Calculated properties

SOGGA run on Cr2Co3Ir3 (space group Fmmm) (remark: doubtful) finished: net moment = 0.12 μB/atom
PET-OMAD-S (machine-learned potential) run on cubic Ba₂ZnMoO₆ (space group Fm3̄m) finished: volume = 13.2 Å³/atom
DFT (LDA) run on tetradymite-type Bi₂Te₂Se (space group R3̄m), ε_[11̄00] = -1.5%, uniaxial finished: energy relative to the unstrained cell = 1.291 meV/atom, uniaxial stress, positive in tension = -0.881 GPa
GLLB-SC run on monoclinic ordered RbTe₀.₇₅Se₀.₂₅ (space group Pm), (001) in-plane biaxial strain of +1.5% finished: calculated band gap = 2.10 eV
rVV10 run on monoclinic C₆H₅ClN₂O₂ (space group Pc), under an applied pressure of 1.5 GPa finished: lattice constant a = 10.65 Å, lattice constant b = 3.506 Å, lattice constant c = 16.73 Å, density = 1.845 g/cm³, mean distance to the nearest neighbour = 1.202 Å, shortest distance from O to its first shell of neighbours = 1.256 Å; vs lab value: C6H5ClN2O2 (Pc): a = 11.272, b = 3.802, c = 17.016 Å (single crystal, 293 K, single-crystal diffraction, on the paper's own axes)
HSE06+D3(BJ) run on triclinic C₁₄H₁₀N₄S₄ (space group P1̄), under an applied pressure of 1 GPa finished: calculated band gap = 0.00 eV
DFT-PBEsol run on monoclinic ordered MgNi₅As₁.₅P₀.₅ (space group C2), (010) biaxial strain, ε∥ = +3%, ε⊥ = 0 finished: density of states within about 0.4 eV of the Fermi level = 0.656 states/eV per atom, energy relative to the unstrained cell = 23.52 meV/atom, mean in-plane stress, positive in tension = 9.149 GPa
hybrid DFT (HSE06) run on orthorhombic ordered Ru₂Si₀.₅Ge₀.₅ (space group Pmn2₁) finished: density of states within about 0.4 eV of the Fermi level = 0.522 states/eV per atom